Ga2AlP2As (space group I-4m2), external pressure of 3 GPa by PET-OMat-S (machine-learned potential) => volume 21.0 Å³ per atom
tetragonal perovskite SnTiO3 (space group P4mm) by r²SCAN => mean electronic relative permittivity 6.124, long-wavelength refractive index (mean over directions) 2.475
LaAu2AgZn2 (space group P-3m1) by WC => volume 19.5 Å³ per atom
HfFeGa5 (space group P4/mmm) by HSE06 => formation energy -0.15 eV per atom
PoSe2 (space group C2/m) by r2SCAN+D3(BJ) => formation energy -0.06 eV per atom
InGa2AlP4 (space group Amm2) by GGA-PBEsol (remark: doubtful: two programs disagree under PBEsol) => formation energy -0.38 eV per atom
ordered In0.25Al0.75N (space group P3m1), ε_[0001] = +2%, uniaxial by PET-MAD-S 1.6 (machine-learned potential) => energy relative to the unstrained cell 4.601 meV/atom, uniaxial stress, positive in tension 6.372 GPa
In2AlPAs2 (space group P3m1) by mBEEF => mean electron effective mass 0.08 electron masses
Cd4Te3Se (space group Amm2) by r²SCAN (remark: without LO-TO splitting) => highest zone-center phonon frequency 171 cm⁻¹
InSeI (space group C2/m) by LDA (remark: doubtful: it relaxed to a cell whose proportions differ from the given one's by over 8%; without LO-TO splitting) => highest zone-center phonon frequency 220 cm⁻¹
RbNaAsH (space group P3m1), on the lattice of CsNaAsH by DSH => calculated band gap 1.69 eV
ordered Zn0.5Cd0.5O (space group P4/mmm), ε_[001] = +3.6%, uniaxial by vdW-DF2 (remark: without LO-TO splitting) => highest zone-center phonon frequency 377 cm⁻¹
LaYTl2S4 (space group P2/m) by r2SCAN+SOC => calculated band gap 1.79 eV
Cu2ZnSnSe2S2 (space group Cmm2) by WC => volume 21.5 Å³ per atom
Nb3W5 (space group Im-3m) by PET-OMAD-S (machine-learned potential) => bulk modulus 238 GPa
KBO2 (space group I-42d) by SOGGA => volume 10.0 Å³ per atom [experiment: KBO2 (R-3c): volume = 14.37 Å³/atom (diffraction)]
Nb3N (space group P-6m2) by GGA-PBEsol => volume 14.6 Å³ per atom
Ti3TaIn2 (space group P4/mmm) by r²SCAN => volume 18.5 Å³ per atom
CdHg3O4 (space group Pm) by rVV10 => mean distance from Hg to its 2 nearest neighbours 2.102 Å, mean distance from Cd to its 2 nearest neighbours 2.172 Å
Zr3TiBi2P2 (space group P3m1) by r²SCAN => lattice constant a 3.822 Å, lattice constant c 13.40 Å, density 7.851 g/cm³, mean distance to the nearest neighbour 2.663 Å
A-type Y2O3 by r²SCAN => lattice constant a 3.656 Å, lattice constant c 5.846 Å, density 5.542 g/cm³, mean distance to the nearest neighbour 2.270 Å, mean distance from Y to its 7 nearest neighbours 2.373 Å [experiment: Y2O3 (bcc, Ia-3): density = 5.03 g/cm³]
Ta4MoPd (space group P4/mmm) by vdW-DF3-opt1 (remark: doubtful: it includes the strain energy of another functional's geometry) => formation energy -0.13 eV per atom
MoFe2GaN (space group P4/mmm) by HSE06 (remark: doubtful) => largest spin moment on one atom 2.590 μB
Si2CGe (space group Pmm2), ε = -2.25% along [010], all other strain components zero by r²SCAN => calculated band gap 0.00 eV